Simulation summary

With r2SCAN, we obtain for Ti4CoCu8Al3 [P4/mmm] (at 8 GPa) an average volume per atom of 12.7 Å^3/atom. Calculations on Al [R$\bar{3}$m, rhombohedral] with BEEF-vdW yield an average volume per atom of 16.4 Å^3/atom. Experiment gives Al (Fm-3m) a volume of 16.60 Å³/atom (diffraction). Calculations on Ir$_3$La$_4$Ge [Pmm2, orthorhombic] (under 6 GPa pressure) with MACE-MPA-0 (machine-learned potential) yield an average volume per atom of 23.2 Å^3/atom. With SevenNet-l3i5 (machine-learned potential), we obtain for Mo$_6$CoNb$_2$ [C2/m, monoclinic] an average volume per atom of 15.7 Å^3/atom. Calculations on Sr2MgNbO6 [C2/m] with MACE-MPA-0 (machine-learned potential) yield an average volume per atom of 13.3 Å^3/atom. Calculations on C$_{12}$H$_{12}$S$_4$ [P2$_1$/c, monoclinic] with r2SCAN+D3(BJ) yield an average volume per atom of 10.0 Å^3/atom. As measured, it has a volume of 10.66 Å³/atom (296 K, diffraction). Calculations on NbMn2Ga [Fm-3m] (no spin) with HSE12 yield an average volume per atom of 13.3 Å^3/atom. Calculations on Zr$_4$BN$_3$ [Pm$\bar{3}$m, cubic] (under 8 GPa pressure) with r2SCAN+SOC yield an average volume per atom of 12.2 Å^3/atom.